Simulation summary

Formula & Space group & Case & observed & Functional & Remark & Result \\
\hline
CuAlTe$_2$ & #160 & uniaxial [1$\bar{1}$00] strain of +4.5%, laterally clamped & - & r²SCAN+D3(BJ) & - & D(E) averaged from about 0.2 eV below to about 0.2 eV above E$_F$ 0.075 states/eV per atom \\
TaCuZn$_2$ & #99 & - & - & PET-OMat-S (machine-learned potential) & - & bulk modulus 120 GPa \\
wurtzite-derived Zn$_2$PN$_3$ & - & under uniaxial strain of +2% in the [100] direction & unstrained Zn2PN3 (Cmc21): band gap = 3.8 eV (powder, 295 K, diffuse reflectance) & DD-RSH-CAM & - & calculated energy gap 4.86 eV \\
Mn$_3$CdN & #221 & - & - & DFT-r2SCAN & not the ground state & lowest zone-center optical phonon frequency (negative if imaginary) 155.8 cm^-1 \\
CaCdSn & #186 & - & - & DFT-PBEsol & without LO-TO splitting & ω$_{max}$(Γ) 201 cm^-1 \\
RbFeTe2 & C2/c & - & - & DFT (LDA) & - & net spin moment 0.00 μB per atom \\
HfSnGe$_2$O$_8$ & #8 & - & - & MS2 & - & calculated E$_g$^dir 3.289 eV \\
CoSnCl$_5$F & #1 & at 2 gigapascals & - & r²SCAN+rVV10 & - & net spin moment 0.38 μB per atom \\
gamma′-Ni$_3$Al & #221 & uniaxial [001] strain of +2%, laterally clamped & - & DFT-HSE06 & without LO-TO splitting & ω$_{max}$(Γ) 323 cm^-1 \\
Ag$_2$Hf$_2$NbPO$_{10}$ & #5 & - & - & DFT-PBEsol & - & calculated energy gap 2.43 eV \\
Pb3Te4 & R-3m & - & - & rVV10 & - & D(E) averaged from about 0.2 eV below to about 0.2 eV above E$_F$ 0.746 states/eV per atom \\
A15 V$_3$Sn & - & - & - & DFT-PBEsol & - & D(E) averaged from about 0.2 eV below to about 0.2 eV above E$_F$ 1.613 states/eV per atom \\
MgBiSbF$_8$ & #8 & - & - & HSE06+D3(BJ) & - & formation energy -2.74 eV/atom \\
SnPt$_3$S$_6$Se$_2$ & #156 & - & - & DSH & - & calculated energy gap 0.96 eV \\
Nb$_2$Ru & #164 & at 4 gigapascals & - & DFT-HSE06 & without LO-TO splitting & ω$_{max}$(Γ) 263 cm^-1 \\
Zn$_2$SiO$_4$-III & #62 & ε$_{biax}$ = -1% in the (010) plane & unstrained Zn2SiO4 (R-3): volume = 12.46 Å³/atom (diffraction) & DFT-r2SCAN & - & average volume per atom 12.2 Å³/atom \\
SrMgAgSn$_2$ & #119 & under uniaxial strain of -3% in the [001] direction & - & HSE03 & without LO-TO splitting & ω$_{max}$(Γ) 238 cm^-1 \\
SrMg$_2$Sn$_2$ & #139 & - & - & DFT-PBEsol & - & ρ(300 K) 56.4 uOhm cm \\
WPt2Ni & I4/mmm & on the lattice of TaPt2Ni & - & rev-vdW-DF2 & - & D(E) averaged from about 0.2 eV below to about 0.2 eV above E$_F$ 0.746 states/eV per atom; mean carrier speed at the Fermi energy 3.214 10⁵ m/s; highest spin magnetic moment among all atomic sites 0.000 μ_B \\
CaAg$_2$Se$_2$ & #164 & - & - & DFT (LDA) & - & electron band mass 0.08 mₑ \\
HfIn$_2$Sn & #119 & - & - & DFT-PBEsol & - & formation energy -0.15 eV/atom \\
Hf$_4$CoPd & #123 & - & - & DFT-PBEsol & - & crystallographic density D$_x$ 13.56 g cm⁻³; nearest-neighbor distance averaged over all atoms 2.788 Å; unit cell dimension a 3.177 Å; c-axis lattice parameter 10.67 Å; mean distance between the Hf site and its first-shell neighbors 3.042 Å \\
CdTe & #160 & - & CdTe (sphalerite, F-43m): band gap = 1.5 eV (at Γ) & GW (G₀W₀@r²SCAN) & - & calculated E$_g$^dir 1.659 eV \\
PtNi$_5$ & #123 & at the lattice parameters of CoNi$_5$ & - & DFT-PBEsol & - & net spin moment 0.55 μB per atom \\